Simulation summary

At the GGA-PBE level, GdSi [Pnma, No. 62] shows an energy of formation of -0.81 eV/atom. At the rVV10 level, Cs$_{2}$HgSe$_{2}$ [Pbam, No. 55] shows a volume of 40.7 Å³/atom. As measured, it has a volume of 39.83 Å³/atom (100 K, diffraction). At the revPBE+D3 level, corundum-type Cr$_{2}$O$_{3}$ shows a spin moment of Cr of 2.22 μB. Measurements on it find an ordered moment of 2.48 μB (for Cr, by spherical neutron polarimetry). According to BLYP, GdRh$_{2}$Si$_{2}$ [I4/mmm, No. 139] has a spin moment of Gd of 6.98 μB.